ZnCu2SiTe4 (Pmn2_1, orthorhombic); r2SCAN (remark: without LO-TO splitting); highest Γ-point phonon frequency 352 cm^-1
Ti15Nd14O39S12 (Cmm2, orthorhombic); r2SCAN (remark: without LO-TO splitting); highest Γ-point phonon frequency 1032 cm^-1
OsPdAs2Se2 (P2_1, monoclinic); r²SCAN+rVV10 (remark: without LO-TO splitting); highest Γ-point phonon frequency 287 cm^-1
TlNa3Cl4 (Pm-3m, cubic); r2SCAN (remark: without LO-TO splitting); highest Γ-point phonon frequency 157 cm^-1
WRb2O4 (Fddd, orthorhombic); r2SCAN (remark: without LO-TO splitting); highest Γ-point phonon frequency 937 cm^-1
KSbP2O8 (R-3, rhombohedral); r²SCAN+rVV10 (remark: without LO-TO splitting); highest Γ-point phonon frequency 1294 cm^-1
scheelite-type VYO4; r²SCAN+rVV10 (remark: without LO-TO splitting); highest Γ-point phonon frequency 852 cm^-1 [lab value: highest zone-centre phonon = 829 cm⁻¹ (Raman)]
Mg2TiO4 (Cmmm); r2SCAN (remark: without LO-TO splitting); highest Γ-point phonon frequency 658 cm^-1 [lab value: Mg2TiO4 (alloy, Fd-3m): highest zone-centre phonon = 728 cm⁻¹ (Raman spectroscopy)]
Cs3Ge3SbCl12 (R3m, rhombohedral); r²SCAN+rVV10 (remark: without LO-TO splitting); highest Γ-point phonon frequency 310 cm^-1
WTaRbO6 (Imma, orthorhombic); r²SCAN+rVV10 (remark: without LO-TO splitting); highest Γ-point phonon frequency 973 cm^-1
petedunnite (ZnCaSi2O6) (C2/c, monoclinic); r²SCAN+rVV10 (remark: without LO-TO splitting); highest Γ-point phonon frequency 1055 cm^-1
Zn2HgS3 (Cc, monoclinic); r²SCAN+rVV10 (remark: without LO-TO splitting); highest Γ-point phonon frequency 334 cm^-1